Task: estimate the PET-OMat-S (machine-learned potential) result for tetragonal ZnPd3Mg2 (P4/mmm).
Answer: formation energy -0.67 eV per atom

Task: estimate the GGA-PBEsol result for Y6AsS5 (C2/m).
Answer: formation energy -2.07 eV per atom

Task: estimate the OFR2 result for monoclinic Nb2Ta2TiC4 (Cm) (remark: doubtful: it includes the strain energy of another functional's geometry).
Answer: formation energy -0.78 eV per atom

Q: What does r²SCAN give for trigonal GaCo3Ti2 (P-3m1)?
A: The formation energy is -0.49 eV per atom.

Task: estimate the r²SCAN result for VMoNi12InGa (I4mm).
Answer: formation energy -0.16 eV per atom

Experimentally, ThC (Fm-3m) has a formation enthalpy of -29.6 kcal/mol (298.15 K, combustion calorimetry).
Q: What does r²SCAN give for rock salt thorium monocarbide?
A: The formation energy is -0.48 eV per atom.

Task: estimate the r²SCAN result for orthorhombic Al2Au2YSr (Pmn21).
Answer: formation energy -0.74 eV per atom

Task: estimate the optPBE-vdW result for LaY2In3Se6 (C2/m).
Answer: formation energy -1.41 eV per atom

Task: estimate the r2SCAN+SOC result for orthorhombic CdBeSe2 (Pmn21) (remark: doubtful: it includes the strain energy of another functional's geometry).
Answer: formation energy -0.79 eV per atom

Task: estimate the r²SCAN result for orthorhombic RhIrLa2Mg4 (Amm2).
Answer: formation energy -0.49 eV per atom

Q: What does HSE06 give for triclinic Sn2W2TeS7 (P1) (remark: doubtful: it includes the strain energy of another functional's geometry)?
A: The formation energy is -0.20 eV per atom.

Task: estimate the MACE-MPA-0 (machine-learned potential) result for rhombohedral NiCoRu2 (R-3m).
Answer: formation energy 0.19 eV per atom

Task: estimate the GGA-PBEsol result for HfZr2Ti2N5 (I4mm).
Answer: formation energy -1.86 eV per atom

Q: What does MACE-MPA-0 (machine-learned potential) give for tetragonal ZnCoSrP (P4/nmm)?
A: The formation energy is -0.58 eV per atom.

Task: estimate the HSE06 result for monoclinic HfSrBaSe4 (Pm).
Answer: formation energy -1.88 eV per atom

Task: estimate the GGA-PBEsol result for tetragonal Ga2WNb5 (P-4m2).
Answer: formation energy -0.17 eV per atom

Task: estimate the r²SCAN result for Co7Pt6 (R-3m).
Answer: formation energy -0.11 eV per atom

Experiment gives Nb3Al (Pm-3n) a formation enthalpy of -77 kJ/mol (powder, 298 K, Knudsen effusion vapour pressure).
Q: What does LDA give for A15 Nb3Al (Pm-3n) (remark: doubtful: it includes the strain energy of another functional's geometry)?
A: The formation energy is -0.17 eV per atom.

Q: What does LDA give for Sc2Ti2Ge2N (I4/mmm) (remark: doubtful: it includes the strain energy of another functional's geometry)?
A: The formation energy is -1.27 eV per atom.

Task: estimate the LDA result for Na4Y2ScInSe8 (C2/m) (remark: doubtful: it includes the strain energy of another functional's geometry).
Answer: formation energy -1.52 eV per atom

Q: What does r²SCAN give for monoclinic ordered Ir2Si0.75Ge0.25 (Pm)?
A: The formation energy is -0.38 eV per atom.

Task: estimate the rev-vdW-DF2 result for monoclinic ZrBrClI2 (C2).
Answer: formation energy -1.55 eV per atom

Task: estimate the TM result for tetragonal Pd4As (P-421c) (remark: doubtful: it includes the strain energy of another functional's geometry).
Answer: formation energy -0.31 eV per atom

Q: What does LDA give for monoclinic Al2Sr3As4 (C2/m) (remark: doubtful: it includes the strain energy of another functional's geometry)?
A: The formation energy is -1.01 eV per atom.

Task: estimate the LDA result for monoclinic AgYSe2 (P2/m) (remark: doubtful: it includes the strain energy of another functional's geometry).
Answer: formation energy -1.17 eV per atom

When WSi2 (C11 tetragonal, I4/mmm) is measured, the formation enthalpy is -22 kcal/mol.
Q: What does r²SCAN give for hexagonal tungsten disilicide (P6222)?
A: The formation energy is -0.23 eV per atom.

Task: estimate the MS-PBEl result for rhombohedral GeTiTe3 (R-3) (remark: doubtful: it includes the strain energy of another functional's geometry).
Answer: formation energy -0.39 eV per atom

Q: What does TM give for rhombohedral AlGa2InO6 (R-3) (remark: doubtful: it includes the strain energy of another functional's geometry)?
A: The formation energy is -2.12 eV per atom.

Task: estimate the HSE06 result for tetragonal ordered FeGe0.5Si0.5 (P4/mmm) (remark: doubtful: it includes the strain energy of another functional's geometry).
Answer: formation energy 0.34 eV per atom

Q: What does r²SCAN give for triclinic Pt3Ni3Pd2Fe2 (P1)?
A: The formation energy is -0.17 eV per atom.

Q: What does PET-MAD-S 1.6 (machine-learned potential) give for tetragonal Sn5Mg2 (P4/mbm)?
A: The formation energy is -0.01 eV per atom.

Task: estimate the r2SCAN+rVV10 result for monoclinic Sn2PtLa2 (C2/m) (remark: doubtful: it includes the strain energy of another functional's geometry).
Answer: formation energy -1.06 eV per atom